Simulation summary

compound  symmetry  system  theory  remark  result  experiment
Rh3Ni  R-3m  on the lattice of Co3Ni  r2SCAN  -  magnetization M 0.16 μB per atom  -
Pd4Zn3Al  I4/mmm  -  PBEsol  without LO-TO splitting  ω_max(Γ) 280 cm^-1  -
CuIn4Pd5  P4/mmm, tetragonal  -  PET-OMat-S (machine-learned potential)  -  mean atomic volume 17.1 Å^3/atom  -
I6In2LaNa  R3, rhombohedral  ε_[0001] = -3%, uniaxial  r2SCAN  -  mean atomic volume 44.9 Å^3/atom  -
D019 Fe3Ga  P63/mmc  -  PBEsol+DMFT  -  long-time d-shell moment in the paramagnet (maximum over sites) 1.463 Bohr magnetons; largest instantaneous d-electron local moment 2.184 Bohr magnetons; ratio of the quasiparticle effective mass to the band mass 3.748  -
Ba4Hf3O12Ru  P4/mmm, tetragonal  -  r2SCAN  -  mean density of states in a window of roughly ±0.4 eV centred on EF 0.105 states/eV per atom; spin polarisation in the vicinity of the Fermi level -72.02 %; maximum local spin moment 1.582 Bohr magnetons  -
Li2ZnGeS2Se2  Fmm2  -  r2SCAN  doubtful  electron band mass 0.37 m0  -
Cd2BiPO6  Cmc21  -  AK13  -  electron band mass 1.19 m0  -
CaF6MgRb2  Fm-3m, cubic  -  PBEsol  -  ΔHf -3.39 eV/atom  -
Al2C2Cr3Nb  P3m1, trigonal  -  PBEsol  -  mean density of states in a window of roughly ±0.2 eV centred on EF 0.718 states/eV per atom; arithmetic mean of the Voigt and Reuss shear moduli 134.7 GPa; Young's modulus (Voigt–Reuss–Hill average) 327.6 GPa; c11 362.8 GPa; c12 90.29 GPa; c13 119.8 GPa  -
Ba2CdSrTe4  Cmmm, orthorhombic  -  HSE06  -  mean atomic volume 39.2 Å^3/atom  -
Sr3Al2O6 (tristrontium aluminate)  I4/mmm, tetragonal  under biaxial strain of +1.2% in the (100) plane  PBEsol  -  harmonic mean of the directional hole effective masses 1.061 m0; E_strain 1.960 meV atom⁻¹; ⟨σ∥⟩ (tension positive) 2.058 GPa  -
B8 aluminum arsenide  -  ε_[0001] = -1%, uniaxial  GFN1-xTB (tight binding)  doubtful: it relaxed to a cell whose proportions differ from the given one's by over 8%  mean atomic volume 16.7 Å^3/atom  unstrained AlAs (F-43m): volume 22.67 Å³/atom (diffraction)
CsCl3  R-3m  -  TASK  doubtful  harmonic mean of the directional hole effective masses 2.244 m0  -
SSe9TiV4  P3m1, trigonal  -  rVV10  -  incompressibility 36 GPa  -
Al2Ru  I4/mmm, tetragonal  ε_[001] = +0.5%, uniaxial  r2SCAN  -  E_strain 0.232 meV atom⁻¹; applied uniaxial stress (σ > 0 for tension) 1.180 GPa  -